formula; space group; system; method; remark; result; experiment
Rh2In3; P-3m1; -; HISS; -; calculated band gap 0.00 eV; -
BeCd₃Se₄; I4̄2m, #121; -; PET-OMAD-S (machine-learned potential); -; energy of formation -0.61 eV per atom; -
In₃Al₅P₆Bi₂; R3m, #160; -; PET-MAD-S 1.6 (machine-learned potential); -; bulk modulus 63 GPa; -
gallium antimonide (GaSb); R3̄m, #166; -; PBEsol; without LO-TO splitting; top optical phonon 241 cm⁻¹; GaSb (zinc blende, F-43m): highest zone-centre phonon 225.6 cm⁻¹ (Raman scattering)
Mn6Mo2W; Fmmm; -; GAM; doubtful; volume 14.5 Å³ per atom; -
palladium (Pd); Fm3̄m, #225; +0.8% equibiaxial strain in (110); LAK; -; volume 16.5 Å³ per atom; unstrained Pd (Fm-3m): volume 14.75 Å³/atom (diffraction)
FeRuCuAl₃; I4/mmm, #139; -; LDA; doubtful: it includes the strain energy of another functional's geometry; energy of formation -0.47 eV per atom; -
Sc₄S; R3̄m, #166; at 0.5 GPa; MS1; -; density of states within about 0.2 eV of the Fermi level 1.247 states/eV per atom; -
TiMo₂AlC₂; P6₃/mmc, #194; -; PBEsol; -; "lowest optical phonon at the zone centre (negative if imaginary) 69.92 cm⁻¹; resistivity from phonons at 300 K (in the basal plane) 35.88 μΩ cm; resistivity from phonons at 300 K (along c) 83.91 μΩ cm; electron-phonon coupling constant λ 0.457; electrons' mean free path at 300 K 3.936 nm"; -
CoC₂N₂S₂; C2/m, #12; at 0.5 GPa; HSE06; -; largest spin moment on one atom 2.571 μB; CoC2N2S2 (C2/m): ordered moment 3.02 μB (for Co, at 1.5 K, by neutron diffraction, on a powder)
PdPtSn₂S₈; P1̄, #2; +3.6% equibiaxial strain in (100); PET-MAD-S 1.6+D3(BJ) (machine-learned potential); without LO-TO splitting; top optical phonon 329 cm⁻¹; -
ordered Mg₀.₆Zn₀.₄O; R3̄m, #166; -; PET-OMat-S (machine-learned potential); -; "elastic constant C44 65.41 GPa; Poisson's ratio (Hill average) 0.274; longitudinal speed of sound in a polycrystal 7.393 km/s; transverse speed of sound in a polycrystal 4.127 km/s; elastic Debye temperature 637.6 K"; -